Computed values

When PbVO2(SeO3)F in Pbca is calculated with PBE, the E_form is -1.71 eV per atom. When Pb2NbO2(SeO3)2Cl in P21 is calculated with PBE, the E_form is -1.44 eV per atom. When Rb3Sb2Br9 in P-3m1 is calculated with revPBE, the E_form is -1.16 eV per atom. When orthorhombic PdS2 is calculated with PBEsol, the E_form is -0.33 eV per atom. In experiments on it, the formation enthalpy is -81 kJ/mol (298 K, thermochemical tables).